Calculated properties

* tetragonal GaInCa2N2 [P4mm, No. 99], pressure: 6 GPa: PBEsol volume 15.6 Å³ per atom
* monoclinic InAl3GaBAs6 [Cm, No. 8]: PET-OMat-S+D3(BJ) (machine-learned potential) shear modulus (Hill average) 37.53 GPa, Young's modulus (Hill average) 96.06 GPa, highest zone-centre vibration of the computed cell 570.8 cm⁻¹, energy of mixing from GaAl4BAs6 and GaIn4BAs6 in the Cm structure 17.83 meV/atom, Poisson's ratio (Hill average) 0.280, Vickers hardness (empirical estimate) 5.667 GPa
* tetragonal MgAgNaSiTe4 [I-4, No. 82]: PBEsol energy of formation -0.39 eV per atom
* tetragonal Na2TeO4 [I-42m, No. 121]: LDA volume 17.8 Å³ per atom [experimental value: Na2TeO4 (Pbcn): volume 13.22 Å³/atom (diffraction)]